With r2SCAN meta-GGA, we obtain for Ge substituting for Ga (site 4 of 5) in Ga5AlP2As4 in Pmm2 (1 in 10) a length of lattice vector a of 3.988 angstrom, a b-axis length of 3.964 angstrom, a c-axis lattice parameter of 16.75 angstrom, an average nearest-neighbor distance at the 4-coordinate dopant site of 2.457 angstrom and a relative change in volume per atom of 0.652 %.

With r2SCAN meta-GGA, we obtain for the Mg-Y-Pd-Au compound MgYPdAu in F-43m a length of lattice vector a of 6.808 angstrom, a ρ of 8.768 g cm⁻³, a mean nearest-neighbour distance of 2.948 angstrom and a minimum nearest-neighbour distance of 2.948 angstrom.

With r2SCAN meta-GGA, we obtain for SrPdNiSb2 (strontium palladium nickel antimonide) in P4/nmm a length of lattice vector a of 4.553 angstrom, a c-axis lattice parameter of 10.73 angstrom, a ρ of 7.411 g cm⁻³, a mean nearest-neighbour distance of 2.790 angstrom and a minimum nearest-neighbour distance of 2.575 angstrom.

With r2SCAN meta-GGA, we obtain for Ga2Al2N3P in Cmm2 a length of lattice vector a of 6.610 angstrom, a b-axis length of 6.704 angstrom, a c-axis lattice parameter of 4.683 angstrom, a ρ of 4.263 g cm⁻³, a mean nearest-neighbour distance of 1.994 angstrom and an average distance from Ga to its 4 nearest neighbors of 2.071 angstrom.

Calculations on MoSi3C4 in Cm with r2SCAN meta-GGA yield a length of lattice vector a of 10.60 angstrom, a b-axis length of 3.058 angstrom, a c-axis lattice parameter of 5.518 angstrom, a ρ of 4.290 g cm⁻³, a mean nearest-neighbour distance of 1.892 angstrom and a β angle of the conventional unit cell of 98.87 deg.

In experiments on UNi4Zn (F-43m), a = 6.813 Å (powder, X-ray diffraction). With r2SCAN meta-GGA, we obtain for the U-Ni-Zn compound UNi4Zn in F-43m a length of lattice vector a of 6.792 angstrom.

Calculations on Pd substituting for Si in stannite Cu2HgSiTe4 in I-42m (1-in-4 replacement) with r2SCAN meta-GGA yield a length of lattice vector a of 6.147 angstrom, a c-axis lattice parameter of 11.84 angstrom, an average nearest-neighbor distance at the 4-coordinate dopant site of 2.588 angstrom and a relative change in volume per atom of -0.166 %.

With HSE06 hybrid DFT, we obtain for B substituting for C in LiScC2O6 in R-3 (1-in-8 replacement) a length of lattice vector a of 4.737 angstrom, a c-axis lattice parameter of 15.52 angstrom, an average nearest-neighbor distance at the 3-coordinate dopant site of 1.349 angstrom and a relative change in volume per atom of 0.824 %.

With r2SCAN meta-GGA, we obtain for Pb substituting for Ge in SrRh2SiGe in I4mm (1 in 5) a length of lattice vector a of 4.173 angstrom, a c-axis lattice parameter of 10.95 angstrom, an average nearest-neighbor distance at the 4-coordinate dopant site of 2.682 angstrom and a relative change in volume per atom of 3.012 %.

Calculations on the W-Mo compound W8Mo in I4/mmm with r2SCAN meta-GGA yield a length of lattice vector a of 9.496 angstrom, a c-axis lattice parameter of 3.170 angstrom, a ρ of 18.20 g cm⁻³, a mean nearest-neighbour distance of 2.742 angstrom and a minimum nearest-neighbour distance of 2.741 angstrom.

Calculations on Mn substituting for Ga in Ga2S2Te in I4_1md (1-in-12 replacement) with r2SCAN meta-GGA yield a length of lattice vector a of 7.144 angstrom, a c-axis lattice parameter of 10.28 angstrom, an average nearest-neighbor distance at the 4-coordinate dopant site of 2.447 angstrom and a relative change in volume per atom of 0.583 %.

With r2SCAN meta-GGA, we obtain for the Ti-Ir-In compound Ti3Ir2In3 in P-62m a length of lattice vector a of 7.337 angstrom and a c-axis lattice parameter of 3.030 angstrom.

Calculations on Ni5Si2 (nickel silicide) in P2/m with r2SCAN meta-GGA yield a length of lattice vector a of 5.655 angstrom, a b-axis length of 4.867 angstrom and a c-axis lattice parameter of 6.190 angstrom.

With r2SCAN meta-GGA, we obtain for Ti2V2C3 (titanium vanadium carbide) in C2/m a length of lattice vector a of 10.07 angstrom, a b-axis length of 3.025 angstrom, a c-axis lattice parameter of 5.121 angstrom, a ρ of 5.126 g cm⁻³, a mean nearest-neighbour distance of 2.038 angstrom and a β angle of the conventional unit cell of 104.0 deg.

Calculations on the Mo-Ni-Au compound MoNiAu2 in P4mm with r2SCAN meta-GGA yield a length of lattice vector a of 2.765 angstrom and a c-axis lattice parameter of 7.923 angstrom.

With r2SCAN meta-GGA, we obtain for Au substituting for Ag in La-Pd-Ag compound LaPd4Ag2 in I4/mmm (1-in-8 replacement) a length of lattice vector a of 6.843 angstrom, a c-axis lattice parameter of 5.453 angstrom, an average nearest-neighbor distance at the 10-coordinate dopant site of 2.802 angstrom and a relative change in volume per atom of 0.022 %.

Calculations on Cu2CdSnS2Se2 in Fmm2 with r2SCAN meta-GGA yield a length of lattice vector a of 8.077 angstrom, a b-axis length of 8.079 angstrom and a c-axis lattice parameter of 11.19 angstrom.

With r2SCAN meta-GGA, we obtain for Cl substituting for S in Cu2CdSiSSe3 in Cm (1-in-4 replacement) a length of lattice vector a of 8.062 angstrom, a b-axis length of 8.218 angstrom, a c-axis lattice parameter of 6.677 angstrom, an average nearest-neighbor distance at the 3-coordinate dopant site of 2.846 angstrom and a relative change in volume per atom of 3.210 %.

Calculations on Zn substituting for Ni in Co-Ni-Sn compound CoNi2Sn4 in R-3m (1-in-8 replacement) with DFT (PBEsol) yield a length of lattice vector a of 4.083 angstrom, a c-axis lattice parameter of 26.44 angstrom, an average nearest-neighbor distance at the 8-coordinate dopant site of 2.728 angstrom and a relative change in volume per atom of 1.651 %.

With DFT (PBEsol), we obtain for the Y-Co-In compound Y2Co2In in P4/mbm a length of lattice vector a of 6.982 angstrom, a c-axis lattice parameter of 3.912 angstrom, a ρ of 7.149 g cm⁻³, a mean nearest-neighbour distance of 2.584 angstrom and an average distance from In to its 4 nearest neighbors of 2.820 angstrom.

With r2SCAN meta-GGA, we obtain for Zn substituting for Al in Hf6PtAl2 in P-62m (1 in 6) a length of lattice vector a of 7.903 angstrom, a c-axis lattice parameter of 3.341 angstrom, an average nearest-neighbor distance at the 9-coordinate dopant site of 2.921 angstrom and a relative change in volume per atom of -0.272 %.

With r2SCAN meta-GGA, we obtain for Sr substituting for La (next to 4 Al and 4 Mg) in Mg-La-Al compound MgLa3Al2 in P-3m1 (1-in-18 replacement) a length of lattice vector a of 5.472 angstrom, a c-axis lattice parameter of 13.42 angstrom, an average nearest-neighbor distance at the 8-coordinate dopant site of 3.427 angstrom and a relative change in volume per atom of 0.603 %.

Calculations on Rb substituting for K in KPbF2Br in C2/c (1 in 6) with r2SCAN meta-GGA yield a length of lattice vector a of 6.024 angstrom, a b-axis length of 13.13 angstrom, a c-axis lattice parameter of 5.798 angstrom, an average nearest-neighbor distance at the 4-coordinate dopant site of 2.747 angstrom and a relative change in volume per atom of 1.204 %.

As measured, Ti2C (Fd-3m) has a = 8.6 Å (ordered carbon vacancies, 33 at.% C). With r2SCAN meta-GGA, we obtain for cubic dititanium carbide a length of lattice vector a of 8.621 angstrom.

Calculations on a slab cut parallel to the (100) plane of Sc5GeS5 (≈11-Å-thick layer, indices in the ordered crystal's lattice basis) with DFT (PBEsol) yield a length of lattice vector a of 5.200 angstrom, a b-axis length of 7.339 angstrom, a mean nearest-neighbour distance of 2.520 angstrom and a separation of the outermost nuclei along the surface normal of 9.474 angstrom.

With r2SCAN meta-GGA, we obtain for Al substituting for Si (4-fold site) in La2Au4GaSi3 (lanthanum gold gallium silicide) in C222 (1-in-9 replacement) a length of lattice vector a of 6.170 angstrom, a b-axis length of 6.172 angstrom, a c-axis lattice parameter of 10.49 angstrom, an average nearest-neighbor distance at the 4-coordinate dopant site of 2.616 angstrom and a relative change in volume per atom of 0.308 %.

With HSE06 hybrid DFT, we obtain for Nb substituting for Bi in rhombohedral Ba2BiTaO6 (1-in-4 replacement) a length of lattice vector a of 5.998 angstrom, a c-axis lattice parameter of 14.67 angstrom, an average nearest-neighbor distance at the 6-coordinate dopant site of 2.195 angstrom and a relative change in volume per atom of -2.878 %.

In experiments on Au5Sn (R32), a = 5.092, c = 14.333 Å (diffraction). Calculations on Au5Sn in R32 with r2SCAN meta-GGA (remark: doubtful: the k-mesh, or the interpolation on it, may be too coarse) yield a length of lattice vector a of 5.104 angstrom and a c-axis lattice parameter of 14.66 angstrom.

With HSE06 hybrid DFT, we obtain for InAl2As3 in Cc a length of lattice vector a of 7.118 angstrom, a b-axis length of 12.35 angstrom, a c-axis lattice parameter of 7.115 angstrom, a ρ of 4.431 g cm⁻³, a mean nearest-neighbour distance of 2.483 angstrom and a β angle of the conventional unit cell of 109.4 deg.

Calculations on the Fe-Co-Ni compound Fe5Co4Ni in P4/m with DFT (PBEsol) yield a length of lattice vector a of 6.231 angstrom, a c-axis lattice parameter of 2.822 angstrom, a ρ of 8.694 g cm⁻³, a mean nearest-neighbour distance of 2.416 angstrom and an average distance from Fe to its 8 nearest neighbors of 2.424 angstrom.

Calculations on Pd substituting for Au (site 3 of 3) in Sr2Au4Ga3Al in C222 (1 in 12) with r2SCAN meta-GGA yield a length of lattice vector a of 6.289 angstrom, a b-axis length of 6.311 angstrom, a c-axis lattice parameter of 10.67 angstrom, an average nearest-neighbor distance at the 5-coordinate dopant site of 2.535 angstrom and a relative change in volume per atom of -0.458 %.

As measured, SrNbO3 (Pnma) has a = 5.689 Å (orthorhombic perovskite, powder, a, setting, diffraction, on the paper's own axes). With r2SCAN meta-GGA, we obtain for orthorhombic SrNbO3 a length of lattice vector a of 5.692 angstrom, a b-axis length of 8.068 angstrom, a c-axis lattice parameter of 5.697 angstrom, a ρ of 5.801 g cm⁻³, a mean nearest-neighbour distance of 2.151 angstrom and a minimum nearest-neighbour distance of 2.026 angstrom.